According to vdW-DF2, bismuthinite (bismuth trisulfide) has an enthalpy of formation of -0.42 eV per atom. As measured, Bi2S3 (Pnma) has a formation enthalpy of -143.1 kJ/mol (bismuthinite).

According to revTPSS, PbFCl-type bismuthyl bromide (remark: it relaxed far from the starting structure; without LO-TO splitting) has a highest Γ-point phonon frequency of 486 1/cm.

At the MS2 level, Heusler InZrPd2 shows a mean atomic volume of 17.6 Å³ per atom.

At the rev-vdW-DF2 level, rock-salt silver monofluoride (Fm-3m, no. 225) shows a zone-center TO phonon frequency of 182 1/cm. In the lab, it shows a zone-centre TO phonon of 176 cm⁻¹ (low temperature).

According to PBE0, caesium silver indium chloride double perovskite has a lattice parameter along the a axis of 10.596 angstrom. Experimentally, Cs2AgInCl6 (Fm-3m) has a = 10.481 Å (cubic double perovskite (elpasolite), powder XRD).

According to r²SCANh, chalcopyrite ZnGeP2 (I-42d) has an isotropic shear modulus of 56.4 GPa, an isotropic Young's modulus of 139 GPa, a Poisson's ratio of a randomly oriented polycrystal of 0.233, an elastic stiffness constant C11 of 139 GPa, an elastic stiffness constant C12 of 58.7 GPa and an elastic stiffness constant C13 of 61.4 GPa.

According to PBE, ordoñezite (zinc antimonate) has a lattice parameter along the a axis of 4.757 angstrom and a c lattice constant of 9.424 angstrom. In the lab, it shows a = 4.67, c = 9.24 Å (ordoñezite).

According to vdW-DF3-opt2, AgTlSe2 (P-31m, no. 162) has an enthalpy of formation of 0.11 eV per atom.

At the r²SCAN+rVV10 level, CuBa2TeO6 (C2/m, no. 12) (remark: with HSE06's ε∞) shows a highest phonon frequency as q → 0 including the nonanalytic term of 733 1/cm.

According to r²SCAN+D3, filled skutterudite Fe4CeP12 (Im-3, no. 204) has a lattice parameter along the a axis of 7.720 angstrom. In experiments on Fe4CeP12 (Im-3), a = 7.792 Å (filled skutterudite, X-ray diffraction).

At the r²SCAN level, AlSb (F-43m) shows a mean atomic volume of 29.5 Å³ per atom. In the lab, AlSb (F-43m) shows a volume of 28.86 Å³/atom (diffraction).

According to PBE, perovskite strontium metagermanate has a theoretical band gap of 0.00 eV. When it is measured, the band gap is 2.7 eV (cubic perovskite).

At the r²SCAN+D3 level, disodium peroxide (P-62m, no. 189) shows a lattice parameter along the a axis of 6.112 angstrom and a c lattice constant of 4.402 angstrom. In experiments on Na2O2 (P-62m), a = 6.22, c = 4.47 Å (hexagonal).

According to BLYP, cubanite (Fe2CuS3) has an elastic stiffness constant C33 of 92.6 GPa, an elastic stiffness constant C44 of 26.3 GPa and an elastic stiffness constant C66 of 19.1 GPa.

According to r²SCAN, CdCs2Ge3S8 (P212121, no. 19) has a lattice parameter along the a axis of 7.496 angstrom, a unit-cell parameter b of 12.982 angstrom and a c lattice constant of 17.227 angstrom. In experiments on it, a = 7.419, b = 12.51, c = 17.084 Å (293 K, diffraction, on the paper's own axes).

At the PBE level, tetrapotassium hexaniobate (Pna21, no. 33) (remark: without LO-TO splitting) shows a highest Γ-point phonon frequency of 886 1/cm.

At the revPBE+D3 level, KEuSiS4 (P21) shows a net spin moment of 0.86 Bohr magnetons per atom.

According to LDA, strontium gallate (P21/c, no. 14) has a static εr of 10.2. In experiments on it, the static permittivity is 9.2 (ceramic, microwave frequency, sintered at 1275 C).

According to PBE+D3, zircon gadolinium orthovanadate has an enthalpy of formation of -3.02 eV per atom.

According to PET-OMat, harmonic, on a structure that the potential relaxed and DFT didn't, rock-salt magnesium sulphide (remark: without LO-TO splitting) has a highest Γ-point phonon frequency of 231 1/cm. When it is measured, the highest zone-centre phonon is 240 cm⁻¹ (infrared spectroscopy).

At the BLYP level, Be3Al2Si6O18 (P6/mcc) shows an enthalpy of formation of -2.95 eV per atom. As measured, Be3Al2Si6O18 (P6/mcc) has a formation enthalpy of -9007 kJ/mol (beryl, 298 K).

According to SCAN, Cs3Sb2Br9 (P-3m1) has a lattice parameter along the a axis of 7.914 angstrom and a c lattice constant of 9.761 angstrom. Measurements on it find a = 7.902, c = 9.712 Å (layered vacancy-ordered perovskite, 300 K, powder XRD).

At the r²SCAN0 level, D03 GaFe3 (Fm-3m, no. 225) shows a mean atomic volume of 12.8 Å³ per atom. When GaFe3 (Pm-3m) is measured, the volume is 12.67 Å³/atom (diffraction).

According to r²SCAN, Zr5Ge3 (P63/mcm, no. 193) has an enthalpy of formation of -0.87 eV per atom.

At the revPBE level, alpha-dicobalt silicide shows a m_spin(Co) of 0.56 μ_B.

At the revPBE+D3 level, perovskite barium zirconium trisulfide shows a static εr of 65.9. Experimentally, BaZrS3 (Pnma) has a static permittivity of 80 (distorted perovskite (GdFeO3 type), single crystal, impedance spectroscopy).

At the LC-ωPBE level, lanthanum oxide bromide (P4/nmm, no. 129) (at the r2SCAN geometry) shows a theoretical minimum direct energy gap of 10.45 eV. In the lab, it shows an optical gap of 5.35 eV (powder, diffuse reflectance edge).

At the vdW-DF-cx level, C (Fd-3m) shows a theoretical minimum direct energy gap of 5.60 eV. Experimentally, it has a smallest direct gap of 7.3 eV (diamond).

At the MS2 level, holmium manganite (P63cm, no. 185) (remark: in its own antiferromagnetic order; 4f moments left out) shows a net spin moment of 0.00 Bohr magnetons per atom.

At the HSEsol level, silver orthovanadate (C2/c, no. 15) shows a mean atomic volume of 14.3 Å³ per atom. In the lab, Ag3VO4 (C2/c) shows a volume of 14.55 Å³/atom (153 K, diffraction).

According to SCAN, L12 Rh3Zr has an incompressibility of 239 GPa.

At the revPBE level, Fe4CaSb12 (Im-3, no. 204) shows a m_spin(Fe) of 0.65 μ_B.